DFT results

## CdGaON (space group Pca2$_{1}$, No. 29)
r2SCAN + spin-orbit coupling results
remark: The undoped crystal's own electrons and holes change the coefficient by 10 μV/K or more up to 10¹⁸ per cm³ at 900 K, and the second set's often at heavier doping and lower temperature too. Those values hang on the gap, and on giving electrons and holes the same relaxation time. r2SCAN usually makes a gap too narrow. HSE06 gives these bands a gap of 1.64 eV
undoped conductivity over relaxation time (600 K): 0.0015 ×10¹⁸ per Ω m s
undoped conductivity over relaxation time (900 K): 0.043 ×10¹⁸ per Ω m s

## AgCuGeSe$_{3}$ (space group Cc, No. 9)
r2SCAN results
rms displacement at 298 K (Ge, a): 0.108 Å
rms displacement at 298 K (Ge, b): 0.107 Å
rms displacement at 298 K (Ge, c): 0.109 Å
rms displacement at 298 K (Se, a): 0.122 Å
rms displacement at 298 K (Se, b): 0.117 Å
rms displacement at 298 K (Se, c): 0.126 Å

## BaLa2S4 (space group I-42d)
r2SCAN and r2SCAN+rVV10 results
electronic permittivity: 6.58
ionic permittivity: 13.3
refractive index: 2.56
birefringence: 0.025
reflectance below the gap: 0.193
electronic polarisability: 27.5 Å³ per formula unit

## InSnVF$_{6}$ (space group P1, No. 1)
r2SCAN+U+rVV10 and HSE06 results
static dielectric constant: 18

## Pb$_{2}$OClF (space group Cmme, No. 67), at 300 K
r2SCAN results
frequency below which heat is carried in 100 nm grains (50%): 42 cm-1
frequency below which heat is carried in 100 nm grains (90%): 312 cm-1

## La$_{3}$SbO$_{3}$ (space group C2/m, No. 12)
r2SCAN + spin-orbit coupling results
remark: The undoped crystal's own electrons and holes change the coefficient by 10 μV/K or more up to 10¹⁸ per cm³ at 900 K, and the second set's often at heavier doping and lower temperature too. Those values hang on the gap, and on giving electrons and holes the same relaxation time. r2SCAN usually makes a gap too narrow. HSE06 gives these bands a gap of 1.26 eV
undoped conductivity over relaxation time (best conducting, 600 K): 0.0035 ×10¹⁸ per Ω m s
undoped conductivity over relaxation time (best conducting, 900 K): 0.16 ×10¹⁸ per Ω m s
undoped conductivity over relaxation time (second, 600 K): 0.00055 ×10¹⁸ per Ω m s
undoped conductivity over relaxation time (second, 900 K): 0.016 ×10¹⁸ per Ω m s
undoped conductivity over relaxation time (third, 600 K): 0.00033 ×10¹⁸ per Ω m s
undoped conductivity over relaxation time (third, 900 K): 0.011 ×10¹⁸ per Ω m s

## LiCl (space group P6$_{3}$mc, No. 186)
r2SCAN results
volume: 20 Å³ per atom
observed: LiCl (Fm-3m): volume 17.00 Å³/atom (diffraction)

## AgCuIn2Te4 (space group I-42m)
HSE06 + spin-orbit coupling results
undoped conductivity over relaxation time (300 K): 3.7e-05 ×10¹⁸ per Ω m s
undoped conductivity over relaxation time (600 K): 0.017 ×10¹⁸ per Ω m s
undoped conductivity over relaxation time (900 K): 0.17 ×10¹⁸ per Ω m s